- orthorhombic RuMnP2 (space group Pmn21): GGA-PBEsol volume 12.1 Å3/atom
- (111) CaF2-type cobalt disilicide surface, film 15.5 angstroms in thickness: GGA-PBEsol N(E) within ~0.2 eV of EF 0.482 states/eV per atom
- β-InSe (space group P63/mmc), sheet, 2 layers: rVV10 ionization energy 5.77 eV
- (001) orthorhombic Sn2CuAu surface (space group Pnnm), film 4.4 angstroms in thickness: GGA-PBE surface energy per unit area 0.64 J/m2
- bromellite (beryllium monoxide), (10-10) slab, film 4.7 angstroms in thickness: GGA-PBEsol average nearest-neighbor distance ⟨dNN⟩ 1.517 Å, separation of the film's two opposite outermost atomic planes 3.458 Å, minimum interatomic distance 1.513 Å
- rhombohedral GaSc3N4 (space group R-3m), Hg_Ga, site fraction 1/4: r²SCAN (remark: doubtful: it includes the strain energy of another functional's geometry) substitutional energy 4.87 eV
- cubic perovskite sodium metatantalate: GGA-PBE volume 12.6 Å3/atom; vs experiment: volume 12.15 Å³/atom (diffraction)
- (100) tetragonal PbSi4Ge5 surface (space group I-4m2), film 6.1 angstroms in thickness: GGA-PBE (remark: doubtful: the cells may differ in a second way, such as a distortion that only some of them made, so their differences needn't come from the stated change) work function Φ 4.34 eV
- cubic ScNaRbCsF6 (space group F-43m): HSE06 theoretical energy band gap 9.49 eV
- monoclinic HfGe2SiO8 (space group P2/m): GGA-PBEsol volume 9.7 Å3/atom
- cubic dipalladium silicide (space group Fm-3m), Au_Pd, site fraction 1/16: r²SCAN substitutional energy 1.17 eV
- NaLi2Sc3N3Cl3 (space group Cm), (010) surface, 5.0 Å film: r²SCAN ionization energy 5.00 eV
- (001) cubic cobalt metal surface (space group Fd-3m), film 7.5 angstroms in thickness: GGA-PBE (remark: doubtful: it includes the strain energy of another functional's geometry) surface energy per unit area 2.77 J/m2; vs experiment: Co (Fm-3m): mean surface energy 2.282 J/m² (high temperature, near melting point)
- rhombohedral SnSi4C5 (space group R3m), Ga_Si (site 2 of 4), site fraction 1/12: PBE0 (remark: doubtful) M_tot per cell 0.107 μ_B, largest on-site spin moment 0.010 μ_B
- trigonal MoWSe3Te (space group P3m1), Nb_W, site fraction 1/4: PBE0 (remark: doubtful) M_tot per cell 0.500 μ_B, largest on-site spin moment 0.102 μ_B
- Zr2CSe (space group R-3m), W substituting for Zr, 1 in 14: GGA-PBE substitutional energy 2.63 eV